AgTi (#12) | DFT (PBE) | energy of formation 0.08 eV per atom [observed: AgTi (P4/nmm): formation enthalpy = -3.199 kJ/mol (powder, direct synthesis calorimetry)]
Pd₃Rb₂Se₄ (#70) | PET-OMAD-S+D3(BJ) (machine-learned potential) | energy of formation -0.67 eV per atom
Mg2SiSe6S (R3) | DFT-LDA (remark: doubtful: it includes the strain energy of another functional's geometry) | energy of formation -0.53 eV per atom
TiTaC2 (P2/m) | AM05 (remark: doubtful: it includes the strain energy of another functional's geometry) | energy of formation -0.82 eV per atom
ordered Cd₀.₅Zn₀.₅O (#156) | DFT (PBEsol) | energy of formation -1.19 eV per atom
Y2Sc2InN5 (I4/mmm) | PET-MAD-S 1.6 (machine-learned potential) | energy of formation -1.63 eV per atom
GaMoAs (#107) | DFT (PBEsol) | energy of formation -0.28 eV per atom
Zn₆S₂Se₃Te (#6) | LAK (remark: doubtful: it includes the strain energy of another functional's geometry) | energy of formation -0.88 eV per atom